Simulation summary

DFT (PBE) gives ThNi (space group P21/m, No. 11) a volume per atom of 21.6 Å3/atom. Experiment gives ThNi (Pnma) a volume of 21.61 Å³/atom (diffraction).
DFT (PBE) gives the (010) surface of KPt (space group Cmcm) a WF of 1.97 eV.
DFT (r2SCAN) gives Ba2ZnCl6 (space group P21, No. 4) a magnetization M of 0.00 μB/atom.
DFT (r2SCAN) predicts that CsLiY2O4 (space group R3m) has a volume per atom of 15.8 Å3/atom.
r2SCAN+rVV10 gives AsTe3 (space group P2/m, No. 10) (non-spin-polarized) a density of 5.92 g/cm3 and an energy of cohesion of 2.56 eV per atom.
VASP (HSE06, coarse mesh) gives Ga2AsSb (ε = +2%) a log₁₀ C_eeh (direct) of -28.01 cm⁶/s, a common logarithm of the Auger coefficient for the direct ehh process of -28.08 cm⁶/s and a lowest indirect valley (X or L) energy above the direct valley of 0.200 eV.
hybrid DFT (HSE06) gives Tl3GaS3 (space group P-1, No. 2) a calculated direct gap Eg^dir of 2.14 eV.
hybrid DFT (HSE06) predicts that RbLuSe2 (space group P63mc, No. 186) has a calculated direct gap Eg^dir of 3.41 eV.